HSEsol run on Y3CuSiS7 in P6_3 finished: volume = 19.4 A^3/atom
r2SCAN+rVV10 run on CaYSbSe4 in P2/m finished: volume = 28.0 A^3/atom
r2SCAN+U+rVV10 run on bismuth nickel oxide in P-1 finished: volume = 11.6 A^3/atom
optB86b-vdW run on Ge2SiAs3 in C2/m finished: volume = 23.3 A^3/atom
r2SCAN+rVV10 run on BaZr4S8 in R-3m finished: volume = 26.6 A^3/atom
r2SCAN meta-GGA run on Nb3Ni3C in Fd-3m finished: volume = 12.9 A^3/atom
r2SCAN+rVV10 run on Pt2CdSb in Pbcm finished: volume = 20.1 A^3/atom
HSEsol run on Zr3Pt3Sb4 in I-43d finished: volume = 20.3 A^3/atom
HSE06 hybrid DFT run on beta-cristobalite silicon(IV) oxide in I-42d finished: volume = 15.4 A^3/atom; vs observed: SiO2 (P3221): volume 13.03 Å³/atom (diffraction)
r2SCAN meta-GGA run on MnFe4Ga in P3m1 finished: volume = 12.0 A^3/atom
r2SCAN meta-GGA run on Ag3CuS2 in I4_1/a finished: volume = 19.2 A^3/atom; vs observed: Ag3CuS2 (I41/amd): volume 18.41 Å³/atom (diffraction)
r2SCAN meta-GGA run on In2(TeO3)3 in Pnma finished: volume = 14.6 A^3/atom
r2SCAN meta-GGA run on Nd4NiGa18 in I4/mmm finished: volume = 19.1 A^3/atom
r2SCAN meta-GGA run on Pt6Cu2Al in P42/mnm finished: volume = 14.2 A^3/atom
r2SCAN+rVV10 run on Ba19Ga9N9 in C2/m finished: volume = 28.3 A^3/atom
r2SCAN meta-GGA run on Ag2InBSe4 in I-4 finished: volume = 23.5 A^3/atom
r2SCAN+rVV10 run on palladium phosphide sulfide in Pbcn finished: volume = 18.1 A^3/atom
r2SCAN meta-GGA run on LiCa2Ge3 in Pnnm finished: volume = 22.3 A^3/atom; vs observed: volume 22.54 Å³/atom (diffraction)
r2SCAN meta-GGA run on Sc3N2 in R-3m finished: volume = 14.2 A^3/atom
r2SCAN+rVV10 run on LaSc3Te6 in P2_1/c finished: volume = 31.2 A^3/atom
r2SCAN meta-GGA run on GaVO4 in I-4 finished: volume = 19.4 A^3/atom
r2SCAN meta-GGA run on GdNi3 in R-3m finished: volume = 14.3 A^3/atom; vs observed: volume 14.70 Å³/atom (diffraction)
r2SCAN meta-GGA run on Mg2Ti4O9 in P-3c1 finished: volume = 10.2 A^3/atom
HSE06 hybrid DFT run on lithium zinc orthosilicate in Pc finished: volume = 10.2 A^3/atom
r2SCAN meta-GGA run on MgCu2Ge2 in I4/mmm finished: volume = 16.1 A^3/atom
r2SCAN+rVV10 run on LiLaBi2 in P4/nmm finished: volume = 28.2 A^3/atom
r2SCAN meta-GGA run on NaAcAu2 in Fm-3m finished: volume = 25.9 A^3/atom
PBE0 run on LuScN2 in R-3m finished: volume = 12.4 A^3/atom
HSE06 hybrid DFT run on MgCdSi2P4 in I-4 finished: volume = 21.0 A^3/atom
r2SCAN+rVV10 run on CrSb3C8N8H20F24 in P1 finished: volume = 10.4 A^3/atom
r2SCAN+rVV10 run on ZrMoO4 in P-1 finished: volume = 11.4 A^3/atom
r2SCAN+U run on NdCoB5O10 in P2_1/c finished: volume = 9.2 A^3/atom; vs observed: volume 9.17 Å³/atom (diffraction)